{"formula": "CsLiMoO4", "sg": "P63", "xc": "HSE06", "theoretical band gap [eV]": 6.09, "measured": "CsLiMoO4 (F-43m): optical gap = 4.2 eV (single crystal, optical absorption edge)"}
{"formula": "pyrochlore ytterbium ruthenate", "xc": "r²SCAN", "plasma frequency [eV]": 0.84, "rms Fermi velocity [×10⁵ m/s]": 0.60, "resistivity times mean free path [×10⁻¹⁶ Ω m²]": 61.1}
{"formula": "La3Cu8Ga3", "sg": "C2/m", "xc": "r²SCAN", "interband ε2 (0.5 eV)": 86, "interband ε2 (0.75 eV)": 61, "interband ε2 (1 eV)": 48, "interband ε2 (1.25 eV)": 31, "interband ε2 (1.5 eV)": 23, "interband ε2 (2 eV)": 17}
{"formula": "tetragonal Ag1 Au2 Ta1", "sg": "#123", "xc": "r²SCAN", "mean Bader basin volume (Ta) [Å³]": 14.2, "mean Bader basin volume (Ag) [Å³]": 16.3, "mean Bader basin volume (Au) [Å³]": 19.4}
{"formula": "CaSn2Te4", "sg": "Cmcm", "xc": "r2SCAN+rVV10", "interband ε2 (3 eV)": 19, "interband ε2 (5 eV)": 6.0}
{"formula": "Cs2InVI6", "sg": "C2/m", "xc": "r2SCAN+U+rVV10", "distance to the next valence band of its spin [eV]": 0.42}
{"formula": "monoclinic Cs1 Se3 Te1", "sg": "#14", "xc": "r2SCAN+rVV10", "distance to the next valence band [eV]": 0.44}
{"formula": "orthorhombic Au5 Mg6 Ni1", "sg": "#65", "xc": "r²SCAN", "resistivity times mean free path along worst axis [×10⁻¹⁶ Ω m²]": 10.1}
{"formula": "orthorhombic Ge2 Ni8 Pt1", "sg": "#71", "xc": "r²SCAN", "states at the Fermi level per eV per atom of its element (Ni 3d)": 0.90, "states at the Fermi level per eV per atom of its element (Pt 5d)": 1.16, "states at the Fermi level per eV per atom of its element (Ge 4s)": 0.058, "states at the Fermi level per eV per atom of its element (Ge 4p)": 0.18}
{"formula": "Hf3NiIr2Al3", "sg": "P-62m", "xc": "r²SCAN", "bulk modulus [GPa]": 176}
{"formula": "trigonal As2 Br6 Cl3 Rb3", "sg": "#164", "xc": "r2SCAN+rVV10", "mean Bader charge (Rb) [e]": 0.88, "mean Bader charge (As) [e]": 1.14, "mean Bader charge (Br) [e]": -0.49, "mean Bader charge (Cl) [e]": -0.66}
{"formula": "PdS2O6F2", "sg": "P-3", "xc": "r2SCAN+rVV10", "magnetic moment [μB per atom]": 0.18}